Calculated properties

compound  space group  system  functional  remark  result  measured
orthorhombic MoPtGa  Cmmm  same cell size and shape as MoPtAl  DFT (PBEsol)  -  near-Fermi-level density of states (DOS, window half-width ≈ 0.2 eV) 0.547 states/eV per atom  -
tetragonal lanthanum antimonide (LaSb)  P4/mmm  same cell size and shape as PuSb  hybrid DFT (HSE06)  doubtful: it relaxed to a cell whose proportions differ from the given one's by over 8%  near-Fermi-level density of states (DOS, window half-width ≈ 0.2 eV) 0.647 states/eV per atom; mean Fermi speed 4.027 10⁵ m/s  -
cubic SrMgYTaO6  F-43m  same cell size and shape as BaMgYTaO6  HSE06+BSE  -  n(589 nm) with excitonic effects 2.266  -
MgO  Fm-3m  -  DFT (LDA)  -  volume per atom 9.2 Å3/atom  volume = 9.35 Å³/atom (300 K, diffraction)
rhombohedral MgIn2CdCl6  R3  -  HLE16  -  calculated bandgap energy 3.10 eV  -
rhombohedral LiAg2PCl6  R3  -  r²SCAN-L  doubtful  hole eff. mass (directional harmonic avg.) 1.738 m_e  -
La2OsIrSi4  Amm2  -  DFT (PBEsol)  -  near-Fermi-level density of states (DOS, window half-width ≈ 0.2 eV) 0.449 states/eV per atom  -
monoclinic C2H6N4Se2  P2_1/c  pressure: 4.5 GPa  PET-MAD-S 1.6+D3(BJ) (machine-learned potential)  doubtful: it relaxed to a cell whose proportions differ from the given one's by over 8%  lowest optical phonon frequency at Γ (imaginary shown as negative) 72.63 cm⁻¹  -
monoclinic Ru6Al4SiGe  C2/m  uniaxial strain ε = -1% along [100]  DFT (r2SCAN)  -  unit-cell parameter a 8.324 Å; unit-cell edge length b 5.957 Å; c-axis length 6.642 Å; density 8.655 g cm⁻³; average nearest-neighbour interatomic distance 2.536 Å; smallest first-neighbour distance of silicon 2.515 Å  -
rhombohedral Ta2Si5C4Ge3  R3m  pressure: 1 GPa  DFT (r2SCAN)  -  density 6.279 g cm⁻³; average nearest-neighbour interatomic distance 2.074 Å; average distance from the Ta site to the atoms in its nearest-neighbour shell 2.087 Å  -
Hf2Ti2PdCu  Cmmm  -1.2% biaxial strain in the (001) plane  CHGNet 0.3.0 (machine-learned potential)  doubtful: it relaxed to a cell whose proportions differ from the given one's by over 8%  volume per atom 17.5 Å3/atom  -
MnRh5Cu2  I4/mmm  +1.6% biaxial strain in the (100) plane, other dimensions held  DFT (PBEsol)  -  magnetization M 0.24 μB per atom  -
trigonal CsInMo2O8  P-3m1  [11-20] axis strained by +2.4%, remaining dimensions unchanged  MACE-MPA-0 (machine-learned potential)  -  E_strained − E_unstrained 1.462 meV/atom; stress along the uniaxial loading direction (positive for tension) 1.517 GPa  -
tetragonal NiCu6Al  P4/mmm  -  MN12-SX  -  calculated bandgap energy 0.00 eV  -
cubic Na4HF3  Pm-3m  -  GW (G₀W₀@r²SCAN)  -  calculated bandgap energy 9.24 eV  -
CrB-type YGe  -  -  hybrid DFT (HSE06)  -  bulk modulus B 84 GPa  -
cubic Ca3CdO  Pm-3m  -  r²SCAN-L  -  volume per atom 23.0 Å3/atom  -
trigonal Ge5S4Se6  P3m1  -  rev-vdW-DF2  -  volume per atom 21.7 Å3/atom  -
rhombohedral NbP6O12  R-3  (0001) in-plane biaxial strain of +1.2%  r²SCAN-L  -  near-Fermi-level density of states (DOS, window half-width ≈ 0.4 eV) 0.283 states/eV per atom  -
AlBNP  C2/m  -  rev-vdW-DF2  -  volume per atom 12.9 Å3/atom  -
C4H6N4O4  R-3  -  SCAN+rVV10  -  volume per atom 8.6 Å3/atom  volume = 9.41 Å³/atom (293 K, diffraction)
IrSn4  P3121  -  rev-vdW-DF2  -  near-Fermi-level density of states (DOS, window half-width ≈ 0.4 eV) 0.281 states/eV per atom  -
monoclinic C10H4N2S2  P2_1/c  -  rVV10  -  volume per atom 12.2 Å3/atom  volume = 12.86 Å³/atom (293 K, diffraction)
SnPtSSe3  Pm  -  BEEF-vdW  -  volume per atom 25.6 Å3/atom  -
orthorhombic Y5AsSe4  Immm  -  DFT (r2SCAN)  -  formation energy per atom -2.02 eV per atom  -
cubic Pt7Ge  Fm-3m  -  RPA@r²SCAN  -  formation energy per atom -0.15 eV per atom  -
tetragonal CdTaNO2  P4mm  -  DFT (PBEsol)  -  formation energy per atom -1.44 eV per atom  -
Ge3Sn4  C2/m  -  AM05  -  calculated bandgap energy 0.00 eV  -
orthorhombic silver tetrathiophosphate (Ag3PS4)  Pmn2_1  -  DFT (PBEsol)  -  hole eff. mass (directional harmonic avg.) 0.777 m_e  -
tetragonal Hf2ZrTiO8  P-42m  (001) in-plane biaxial strain of +1%  r²SCANh  -  calculated lowest direct bandgap 4.829 eV  -
monoclinic W2Mo2S2Te5Se  Cm  -  HSE06+D3  -  unit-cell parameter a 11.63 Å; unit-cell edge length b 6.733 Å; c-axis length 8.159 Å; density 8.053 g cm⁻³; average nearest-neighbour interatomic distance 2.529 Å; conventional-cell β 120.1 degrees  -
orthorhombic HfWZr2Si4  Pmm2  -  DFT (PBEsol)  -  near-Fermi-level density of states (DOS, window half-width ≈ 0.2 eV) 0.511 states/eV per atom  -